First-principles data

[r2SCAN meta-GGA] HfTiSn2S8 in C2/m, +1.5% shear strain between [100] and [010]: energy relative to the unstrained cell = 0.516 meV/atom, shear stress = 0.484 GPa
[DFT (PBE)] orthorhombic Li2HOI in Pnma, strained +3.6% in shear between [100] and [010] (remark: without LO-TO splitting): top optical phonon = 3564 cm⁻¹
[DFT (PBE)] monoclinic ordered MgSn0.5Ge0.5N2 in Pc, ε_biax = +1.5% in the (100) plane: longest distance from Sn to its first shell of neighbours = 2.104 Å, strain normal to the (100) plane = -0.993 %
[r2SCAN meta-GGA] SbBN2 in R3m, on the lattice of AlBN2: calculated band gap = 0.00 eV
[DFT (PBE)] rhombohedral HfNbC2 (hafnium niobium carbide) in R-3m: density = 10.33 g/cm³, mean distance to the nearest neighbour = 2.268 Å, lattice constant a = 3.222 Å, lattice constant c = 15.85 Å, mean distance from the Hf site to its 6 nearest neighbours = 2.308 Å
[DFT (PBEsol)] beta-copper(I) chloride: bulk modulus = 62 GPa [experiment: CuCl (F-43m): bulk modulus = 38.1 GPa (powder, high-pressure neutron diffraction)]
[SevenNet-l3i5 (machine-learned potential)] monoclinic WMoRu3Co3 intermetallic in Pm: volume = 13.2 Å³ per atom
[r2SCAN meta-GGA] diamond-cubic Ge in Fd-3m: Poisson's ratio (Hill average) = 0.200, Vickers hardness (empirical estimate) = 8.320 GPa, longitudinal speed of sound in a polycrystal = 5.284 km/s, transverse speed of sound in a polycrystal = 3.235 km/s, elastic Debye temperature = 374.4 K [experiment: Poisson's ratio = 0.28, microindentation hardness = 7.8 GPa, longitudinal speed of sound = 5.41 km/s, transverse speed of sound = 3.18 km/s (298 K, quasi-isotropic), Debye temperature = 374 K (diamond, 300 K)]
[DFT (PBE)] monoclinic RuCo2NiSi8 (ruthenium cobalt nickel silicide) in C2/m: volume = 13.5 Å³ per atom
[DFT (PBE)] FeSi-type ruthenium monosilicide in P213, at 4.5 GPa: bulk modulus = 232 GPa
[DFT (PBEsol)] orthorhombic ZnGeCSe in I212121, at 10 GPa: lattice constant a = 4.755 Å, lattice constant b = 4.986 Å, lattice constant c = 10.31 Å, density = 6.225 g/cm³, mean distance to the nearest neighbour = 2.044 Å, shortest distance from Ge to its first shell of neighbours = 1.907 Å
[r2SCAN meta-GGA] Cd2SSe in P4/mmm, at 8 GPa: density of states within about 0.2 eV of the Fermi level = 0.024 states/eV per atom